crystal, symmetry, case, functional, result, expt.
LaZnSi, P63/mmc, -, r2SCAN, a 4.212 Å; unit cell dimension c 17.65 Å, -
hexagonal CaNi2Zn3, #191, "Sn dopant on a Zn site (Sn(Zn)) (site 1 of 2), dopant: Sn, 11.1%", r2SCAN, a 9.011 Å; unit cell dimension c 4.065 Å; mean distance between the dopant and its 8 nearest neighbours 2.718 Å; relative change in volume per atom 3.126 %, -
BaCu3O4, Cmmm, "Bi substituting for Cu (site 1 of 2), 8.33% Bi", PBEsol, a 5.557 Å; cell parameter along the b axis 10.99 Å; unit cell dimension c 3.941 Å; mean distance between the dopant and its 4 nearest neighbours 2.217 Å; relative change in volume per atom 2.307 %, -
K3SiTe3, C2/m, -, r2SCAN, a 9.688 Å; cell parameter along the b axis 13.78 Å; unit cell dimension c 8.915 Å, "a = 9.652, b = 13.621, c = 8.902 Å (on the paper's own axes)"
tetragonal Ti5Nb2Au, #139, -, r2SCAN, a 6.445 Å; unit cell dimension c 6.515 Å, -
trigonal Sc2C, #164, "Ag dopant on a Sc site (Ag(Sc)), dopant: Ag, 12.5%", r2SCAN, a 3.306 Å; unit cell dimension c 5.549 Å; mean distance between the dopant and its 3 nearest neighbours 2.415 Å; relative change in volume per atom -3.043 %, -
In6P3As2Sb, Pm, -, r2SCAN, a 6.059 Å; cell parameter along the b axis 4.299 Å; unit cell dimension c 12.93 Å, -
tetragonal MgTl2SnTe4, #121, "Al dopant on a Sn site (Al(Sn)), 1 in every 4 substituted", r2SCAN, a 8.568 Å; unit cell dimension c 7.194 Å; mean distance between the dopant and its 4 nearest neighbours 2.654 Å; relative change in volume per atom -2.253 %, -